According to HSE06@PBE, chalcopyrite CdGeP₂(110) surface (4.0 Å thin film) has a theoretical band gap Eg of 1.87 eV. Measurements on bulk CdGeP2 (chalcopyrite, I-42d) find a band gap of 1.8 eV (298 K).
At the DFT (PBE) level, Au₂AgSn (P6̄m2, hexagonal) shows a theoretical band gap Eg of 0.00 eV.
According to PBE+D3(BJ), zinc-blende GaAs (F-43m) has a bulk modulus of 67 GPa. Experimentally, it has a bulk modulus of 74.8 GPa.
According to MACE-MPA-0+D3(BJ) (machine-learned potential), a neutral Cd-on-Cu antisite (CdCu) in Cu₂CdTiS₄ (I4̄2m, tetragonal) (32-site supercell, all Δμ = 0 relative to the elemental phases) has an energy of formation of -0.35 eV.
At the PW91 level, zinc-blende SiGe(110) surface (slab thickness 9.8 Å, H-passivated) shows an IP of 4.58 eV.
According to PET-OMat-S (machine-learned potential), MnRuP₂ (P2₁/m, monoclinic) has a lowest optical-branch frequency at the BZ center (negative for an imaginary mode) of 119.7 1/cm.
According to DFT (PBEsol), Ag substituting for Ti (site 3 of 3) in Ti3Ta3Al2C4 (P3m1) (16.7% Ag) has a DOS near EF (about ±0.4 eV) of 0.337 states/eV per atom.
According to DFT (PBE), the (112̄0) surface plane of geikielite (MgTiO₃) (10.1 Å thin film) (remark: doubtful: it includes the strain energy of another functional's geometry) has a surface energy σ of 1.24 J m⁻².
At the PET-OMAD-S (machine-learned potential) level, a neutral Ag monovacancy (VAg) in Al₃Ag (Pm3̄m, cubic) (32-atom supercell, Al-rich conditions) shows an energy of formation of 0.67 eV.
According to optB86b-vdW, a sheet of NbWS4 (Cm) (1 layer) (remark: doubtful: it includes the strain energy of another functional's geometry) has a formation energy from the elements of -1.02 eV atom⁻¹.
According to PET-MAD-S 1.6 (machine-learned potential), the (110) surface of TiCu (P4/mmm) (3.7 Å film) has a surface energy σ of 1.87 J m⁻².
According to DFT-LDA, As on the S site (AsS) (next to 3 Ge and 3 Sc) in Sc₂Ge₂S₅ (P3̄m1, trigonal) (on 1 of 20 sublattice sites) (remark: doubtful: it includes the strain energy of another functional's geometry) has a substitutional energy of 1.55 eV.